Calculated properties

* chromium diboride (space group I4$_1$/amd): DFT-r2SCAN weighted surface energy of the Wulff shape 2.42 J m-2, dominant facet family's share of the equilibrium crystal shape (ECS) area 45 %, particle flatness (Wulff model) 1, Wulff shape elongation 1.22, equilibrium morphology sphericity 0.93, formation energy ΔE$_f$ for a 5 nm crystallite -0.194 eV per atom
* CoMg$_3$O$_4$ (space group I-43m): r2SCAN+U density ρ 4.33 g/cm3, energy above the lowest-energy combination of other phases 5 meV atom⁻¹
* mercury sulfide (space group Pnma): rev-vdW-DF2 E$_f$ -0.14 eV per atom [experiment: HgS (cinnabar, P3121): formation enthalpy = -13.9 kcal/mol (298 K)]
* SnGaMgCu$_3$O$_6$ (space group C2): DFT-HSE06 calculated min. direct gap 2.32 eV, calculated E$_g$ (with SOC) 2.31 eV
* cubic FeVSb: r2SCAN+rVV10 modulus of rigidity 52 GPa, Young's modulus 126 GPa
* In$_2$MgSiP$_4$(211) surface (space group I-42m): r2SCAN+rVV10 surface energy 1.04 J m-2
* Ga$_4$Y$_5$ (space group Pnma): DFT-r2SCAN bulk modulus B 66 GPa
* AlCdNaF$_6$ (space group P6$_3$22): a hybrid's calculation of manganese's light (HSE06 ΔSCF on r2SCAN+U's structure, scaled to measurement) Mn²⁺ emission energy 2.54 eV
* BeNaSb(0001) surface (space group P6$_3$/mmc): r2SCAN+rVV10 E$_{vac}$ − E$_{VBM}$ 2.26 eV
* Sn$_4$Fe$_4$TaHf$_3$ (space group P-43m): DFT-r2SCAN maximum on-site magnetic moment 2.00 μB, saturation magnetization 0.35 T, magnitude of the spin polarisation of the Fermi-level density of states 78 %, energy by which FM order is favored over the best competing order 32 meV per magnetic atom
* KScTe2 (space group R-3m): r2SCAN+rVV10 bulk modulus B 35 GPa
* Ca$_2$CsCl$_5$(110) surface (space group Cmmm): r2SCAN+rVV10 surface energy 0.32 J m-2